{"formula": "Zr3SiO8", "sg": "I-42m", "xc": "G0W0 with spin-orbit coupling", "computed energy band gap [eV]": 6.15}
{"formula": "CaLaGe(10-10)", "sg": "P6_3/mmc", "xc": "r2SCAN+rVV10", "WF [eV]": 2.88}
{"formula": "double perovskite Ca2ScNbO6", "xc": "r²SCAN", "formation energy from the elements [eV atom⁻¹]": -3.42}
{"formula": "scheelite zirconium orthogermanate(001)", "xc": "r²SCAN", "electron affinity (semilocal DFT) [eV]": 3.36, "depth of the valence band maximum below the vacuum level in semilocal DFT [eV]": 7.95}
{"formula": "MnNi6Zn", "sg": "P4/mmm", "xc": "r²SCAN", "bulk modulus [GPa]": 192}
{"formula": "SnAs2", "sg": "Pa-3", "xc": "r2SCAN+rVV10", "computed energy band gap [eV]": 0.00}
{"formula": "U2Ru5In", "sg": "Pbam", "case": "(010) surface", "xc": "r²SCAN", "surface energy γ [J m-2]": 1.82}
{"formula": "rock-salt lanthanum monotelluride", "sg": "Fm-3m", "xc": "r²SCAN", "surface energy for the energetically favored orientation and termination [J m-2]": 0.43, "Φ (lowest-energy face, lowest-energy termination) [eV]": 2.94}
{"formula": "SiS2", "sg": "P21/c", "case": "(100) surface, slab: large", "xc": "the study of adsorption in HSE06+D4 (starting from r2SCAN+rVV10's structures)", "CO adsorption energy (HSE06+D4) [eV]": -0.10}
{"formula": "rhombohedral perovskite lanthanum gallium oxide", "xc": "r2SCAN+rVV10", "computed energy band gap [eV]": 4.43, "measured": "LaGaO3 (orthorhombic perovskite, Pnma): band gap = 4.4 eV"}
{"formula": "Pt5Se4(10-3)", "sg": "P2_1/c", "xc": "r²SCAN", "WF [eV]": 5.26}
{"formula": "TaPd12In3(113)", "sg": "P4/mmm", "xc": "r²SCAN", "surface energy γ [J m-2]": 1.55}
{"formula": "ordered In0.75Ga0.25P", "sg": "P-43m", "case": "Zn_Ga", "xc": "a hydrogen-like model (on r2SCAN's band mass)", "remark": "a hydrogen-like estimate", "EA − EV [eV]": 0.05, "distance of the deepest charge transition level from the closer band edge [eV]": 0.05}
{"formula": "farringtonite-type MgCo2(PO4)2", "case": "temperature: 1600", "xc": "PET-OMat, by classical dynamics", "average coefficient of linear thermal expansion between 300 K and 1600 K from MD simulations using a universal machine-learning potential [ppm/°C]": 15.5}
{"formula": "CrTa3Se6", "sg": "P6_322", "xc": "r²SCAN", "total magnetic moment per atom [μB/atom]": 0.31}
{"formula": "Na2ZnO2(111)", "sg": "P2_1/c", "xc": "r²SCAN", "surface energy γ [J m-2]": 0.73}
{"formula": "Pd5B", "sg": "P21/c", "xc": "RPBE", "ΔE_H (RPBE) [eV]": -0.27, "RPBE adsorption energy of OH [eV]": -0.14, "E_ads(H) − E_ads(OH) (RPBE) [eV]": -0.12}
{"formula": "LuRu3B2(11-20)", "sg": "P6/mmm", "xc": "r²SCAN", "surface energy γ [J m-2]": 2.27}
{"formula": "AgHg2GaSe4", "sg": "I-4", "xc": "HSE", "computed smallest direct gap [eV]": 0.51}
{"formula": "magnesium metagermanate ilmenite", "xc": "G0W0 with the Bethe-Salpeter equation (from r2SCAN)", "G0W0-BSE energy of the first direct exciton [eV]": 6.81, "computed exciton binding energy Eb accounted for in the optical band gap [eV]": 0.41}
{"formula": "MgV2Ru3(10-12)", "sg": "P-3m1", "xc": "r²SCAN", "surface energy γ [J m-2]": 2.57}
{"formula": "Ag2GaAlSe4", "sg": "I-4", "case": "neutral Al vacancy, Al-rich", "xc": "r²SCAN", "energy of formation [eV]": 4.74}
{"formula": "LiMnI3", "sg": "R-3", "xc": "r2SCAN+rVV10", "volumetric mass density [g/cm3]": 4.78, "cohesion energy [eV atom⁻¹]": 2.89}
{"formula": "Co2MnAl(210)", "sg": "Fm-3m", "xc": "r²SCAN", "WF [eV]": 4.34}
{"formula": "2H-gallium(III) arsenide(10-10)", "xc": "r²SCAN", "surface energy γ [J m-2]": 0.61, "measured": "GaAs (F-43m): surface energy = 0.73 J/m² (single crystal, (110) face, indentation bend fracture)"}
{"formula": "CuGeAsS", "sg": "I2_12_12_1", "case": "elements: metals", "xc": "r²SCAN", "lowest antisite pair formation energy [eV]": 1.19}
{"formula": "orthorhombic perovskite strontium zirconium oxide", "sg": "Pnma", "xc": "G0W0 with spin-orbit coupling", "computed energy band gap [eV]": 5.89}
{"formula": "Sc2FeC2", "sg": "C2/m", "case": "He_i", "xc": "r²SCAN", "remark": "in a cell of 20 atoms", "binding energy Eb of one inserted He atom [eV]": -1.47, "volume occupied by a single inserted He atom [Å^3]": 5.1}
{"formula": "HgSi29N40", "sg": "Pm", "xc": "r²SCAN", "volume [Å^3/atom]": 10.6}
{"formula": "TbIG garnet", "xc": "r2SCAN+U", "shear modulus G [GPa]": 77, "E [GPa]": 201}
{"formula": "Sc6Ir7Ga16", "sg": "Fm-3m", "case": "(111) surface", "xc": "r²SCAN", "surface energy γ [J m-2]": 1.41}
{"formula": "Ba2ZnTeO6", "sg": "C2/m", "xc": "HSE", "computed energy band gap [eV]": 3.85, "measured": "Ba2ZnTeO6 (12-layer polytype, R-3m): band gap = 3.52 eV (powder, UV-visible absorption)"}